Q: What does BLYP give for NiFe₄ [R3̄m]?
A: The magnetic moment is 2.22 Bohr magnetons per atom.
In the lab, Fe0.8Ni0.2 (alloy) shows a saturation moment per atom of 2.22 μB.

Task: estimate the PET-OMAD-S (machine-learned potential) result for silicon-III.
Answer: volume 18.0 Å3/atom
In experiments on it, the volume is 18.26 Å³/atom (diffraction).

Task: estimate the GGA-PBEsol result for W₃CsO₉ [P6/mmm] (at 5 GPa).
Answer: volume 13.7 Å3/atom

Task: estimate the GGA-PBEsol result for Al₅CuCo [Cm].
Answer: volume 14.1 Å3/atom

Task: estimate the RPBE result for ReMo₃S₈ [P6̄m2] (at 1.5 GPa).
Answer: calculated band gap 0.00 eV

Q: What does GGA-PBEsol give for InPO₄ (indium phosphate) [I4₁/amd]?
A: The C13 is 126.5 GPa, the C33 is 396.8 GPa, the C44 is 69.60 GPa, the Poisson's ratio from the Hill-averaged bulk and shear moduli is 0.318, the polycrystalline P-wave velocity is 6.662 km/s and the aggregate shear-wave velocity VS is 3.439 km/s.

Task: estimate the PET-OMat-S (machine-learned potential) result for A15 V₃As (+0.5% biaxial strain in the (110) plane) (remark: without LO-TO splitting).
Answer: maximum zone-center phonon frequency (no LO-TO splitting) 268 cm⁻¹

Q: What does PBE+D3(BJ) give for TiMoS4 [P-6m2] (-4.5% biaxial strain in the (0001) plane)?
A: The DOS near EF (about ±0.2 eV) is 0.183 states/eV per atom, the E_strain is 61.11 meV per atom and the mean biaxial stress (tension positive) is -12.72 GPa.